Calculated properties

formula	symmetry	system	method	remark	result	observed
HfPtGe	Pnma, orthorhombic	-	rev-vdW-DF2	-	mean atomic volume 17.0 Å³ per atom	-
SnWO₅	Cm, monoclinic	-	r²SCAN+rVV10	doubtful: it includes the strain energy of another functional's geometry	ΔE_f -1.99 eV atom⁻¹	-
Pd	Fm3̄m, cubic	-	EAM (force field)	-	mean atomic volume 14.7 Å³ per atom	volume 14.75 Å³/atom (diffraction)
ScHfTi2C4	P2/m	-	SevenNet-l3i5 (machine-learned potential)	without LO-TO splitting	maximum zone-center phonon frequency (no LO-TO splitting) 703 cm⁻¹	-
FrAu3S2	P-3m1	on the lattice of FrAg3S2	r2SCAN	-	static dielectric constant ε_0 7.9	-
Na2MgSnSe4	I-4	-	rMGGAC	doubtful: the run may have ended in a false, metastable or unconverged electronic or spin state	calculated energy band gap 2.93 eV	-
Y₃Ni₂Au	P4/mmm, tetragonal	cell parameters taken from Y₃Ni₂Cu	r2SCAN	-	calculated energy band gap 0.00 eV	-
Ni₂AuAl	P4/mmm, tetragonal	-	HSE06	-	density of states within about 0.2 eV of the Fermi energy 0.154 states/eV per atom; mean Fermi velocity ⟨v_F⟩ 5.154 10⁵ m/s; G_Hill 89.07 GPa; E_Hill 230.0 GPa; c11 273.2 GPa; c12 120.0 GPa	-
Li₄HCl₂Br	P2/m, monoclinic	-	vdW-DF-cx	-	hole effective mass m_h* harmonically averaged over directions 1.701 m₀	-
Zn₄TeSe₃	Pm3̄m, cubic	-	PBEsol	-	lowest ω_opt(Γ) (< 0 if imaginary) 55.35 cm⁻¹	-
HfNi₂Si₂	I4/mmm, tetragonal	-	PBEsol	-	mean atomic volume 13.2 Å³ per atom	-
HgZnS₂	Pmc2₁, orthorhombic	-	r2SCAN	-	lowest ω_opt(Γ) (< 0 if imaginary) 25.01 cm⁻¹; κ_l,avg (300 K) 1.974 W/m·K; isotopically pure lattice thermal conductivity κ_pure at 300 K, averaged over x, y and z 2.002 W/m·K	-
CoAuCu	P3m1, trigonal	-	PBEsol+SOC	-	density of states within about 0.2 eV of the Fermi energy 0.967 states/eV per atom; maximum local spin moment 1.727 μB; largest single-atom μ_orb (magnitude) 0.111 μB	-
Cd₃Hg₂S₄Te	Imm2, orthorhombic	pressure: 1 GPa	N12	doubtful: the gap is so narrow that the bands may be crossed or inverted	calculated E_g (direct) 0.114 eV	-
Cd₂Hg₂SeTe₃	Pmm2, orthorhombic	-	TASK	-	calculated energy band gap 0.71 eV	-
Zr₂FeZn₃	R3̄m, rhombohedral	-	PBEsol+DMFT	-	maximum dynamically screened moment of a d shell in the paramagnetic state 0.831 μB; largest unscreened (instantaneous) d-shell local moment 1.982 μB; quasiparticle mass renormalization 1.355	-
TiZrSnS6	Cm	-	HSE06+D3(BJ)	-	calculated energy band gap 1.05 eV	-
Pt₂CuIn	Fm3̄m, cubic	-	PET-OMat-S (machine-learned potential)	-	ΔE_f -0.29 eV atom⁻¹	-
Mn2CoGa	F-43m	-	PBEsol+SOC	-	density of states within about 0.2 eV of the Fermi energy 1.174 states/eV per atom; maximum local spin moment 3.124 μB; largest single-atom μ_orb (magnitude) 0.060 μB	-
Cd4SnGeO8	C2/m	+1.5% biaxial strain in the (010) plane, other dimensions held	HSE12	-	calculated E_g (direct) 2.299 eV; strain energy 6.172 meV/atom; mean in-plane stress (negative in compression) 4.850 GPa	-
MgHgTe₂	I4̄2d, tetragonal	pressure: 2 GPa	DD-RSH-CAM	-	calculated energy band gap 1.94 eV	-
NaBeSb	P4/nmm, tetragonal	-	PET-OMat-S+D3(BJ) (machine-learned potential)	-	c44 17.95 GPa; Hill-averaged Poisson ratio 0.290; longitudinal acoustic velocity (polycrystalline average) 4.106 km s⁻¹; polycrystalline shear wave velocity 2.233 km s⁻¹; elastic Debye temperature θ_D 271.8 K	-
Ca2RuGa3	R-3m	-	PBEsol	-	mean atomic volume 18.5 Å³ per atom	-
B₂PAs	I4̄2d, tetragonal	-3% strain applied along the [110] axis	HISS	-	calculated E_g (direct) 2.077 eV	-